Calculations on Cd5S4Se (space group R3m) (at 4 GPa) with PBEsol yield a lowest zone-center optical phonon frequency (negative if imaginary) of 21.17 cm^-1.
Calculations on triclinic MnCo₂S₄ (space group P1̄) with SevenNet-0 (machine-learned potential) (remark: not the ground state) yield an enthalpy of formation of -0.49 eV per atom.
Calculations on Cu2InGaS4 (space group I-4) (+1.5% uniaxial strain along [110], other dimensions held) with HSE06 yield a computed minimum direct band gap of 1.658 eV, a strain-induced change in total energy of 1.713 meV atom⁻¹ and a uniaxial stress σ (positive in tension) of 1.772 GPa.
With SOGGA11, we obtain for tetragonal CaRuSi₂ (space group P4/mmm) an enthalpy of formation of -0.28 eV per atom.
With r²SCAN+rVV10+SOC, we obtain for orthorhombic OsC₄O₄ (space group Ibam) a cell volume per atom of 15.1 Å^3/atom. Measurements on OsC4O4 (P21/c) find a volume of 15.84 Å³/atom (diffraction).
With PBEsol, we obtain for tetragonal Mg₂AuRh (space group P4/mmm) (remark: doubtful) a Fermi-surface average of vF of 6.138 10⁵ m/s.
With r2SCAN, we obtain for tetragonal V₄RhAu₃ (space group I4/mmm) an enthalpy of formation of -0.08 eV per atom.
Calculations on rhombohedral K₃Cu₃P₂ (space group R3̄m) with PBEsol (remark: without LO-TO splitting) yield a highest Γ-point phonon frequency of 376 cm^-1.
Calculations on CdAlAsS (space group R3m) with PBEsol (remark: doubtful) yield a static dielectric constant κ of 10.8.
Calculations on TiVZn4 (space group P4/mmm) with MACE-MPA-0 (machine-learned potential) yield a Voigt–Reuss–Hill shear modulus of 44.69 GPa, a Young's modulus E in the Hill approximation of 117.0 GPa, a second-order elastic constant C11 of 158.7 GPa, a second-order elastic constant C12 of 56.61 GPa, a second-order elastic constant C13 of 93.75 GPa and a second-order elastic constant C33 of 116.9 GPa.
Calculations on tetragonal AlLaCu (space group P4/nmm) with r²SCAN+SOC yield a DOS within ~0.2 eV of EF of 0.579 states/eV per atom.
With HSE12s, we obtain for cubic TiNiCuAl (space group F4̄3m) a second-order elastic constant C44 of 107.6 GPa, a Poisson's ratio νH in the Hill approximation of 0.303, a longitudinal wave speed cL in a polycrystal of 6.370 km/s, a shear sound speed (polycrystalline) of 3.388 km/s and a θD from elastic constants of 480.4 K.
Calculations on Ba2La2O2S3 (space group C2/m) with LDA yield an enthalpy of formation of -2.76 eV per atom.
With HSE06, we obtain for GaBNP (space group Pmc21) a computed minimum direct band gap of 1.505 eV.
Calculations on tetragonal WPtHg (space group P4/nmm) with HSE06 yield an enthalpy of formation of -0.07 eV per atom.
With PBEsol, we obtain for rhombohedral BaCaPCl (space group R3m) a cell volume per atom of 29.2 Å^3/atom.
Calculations on Cs3SeO4F (space group P-43m) with HSE06 yield a computed minimum direct band gap of 5.918 eV.
Calculations on orthorhombic AlW₂C₂ (space group Immm) with HSE06 yield a lowest zone-center optical phonon frequency (negative if imaginary) of 129.8 cm^-1.
With HSE06, we obtain for monoclinic B₄As₃P (space group Cm) a computed bandgap energy of 1.74 eV.
Calculations on half-Heusler TiCoAs with PBEsol yield a cell volume per atom of 14.2 Å^3/atom.
Calculations on tetragonal In₃As₂Sb (space group I4̄m2) with PBEsol yield a Voigt–Reuss–Hill shear modulus of 23.70 GPa, a Young's modulus E in the Hill approximation of 61.53 GPa, a second-order elastic constant C11 of 87.94 GPa, a second-order elastic constant C12 of 24.90 GPa, a second-order elastic constant C13 of 40.19 GPa and a second-order elastic constant C33 of 70.94 GPa.
Calculations on CdMg4S4Se (space group I-4m2) with PBEsol yield a lowest zone-center optical phonon frequency (negative if imaginary) of 50.36 cm^-1, an average high-frequency dielectric constant of 4.624, a mean long-wavelength refractive index of 2.150 and a refractive index difference ne − no of -0.011.
Calculations on tetragonal KCl₂ (space group I4/mmm) with r2SCAN yield a lowest zone-center optical phonon frequency (negative if imaginary) of 36.54 cm^-1.
Calculations on hexagonal RbKSc₂S₄ (space group P6̄m2) with r2SCAN yield a static dielectric constant κ of 13.0.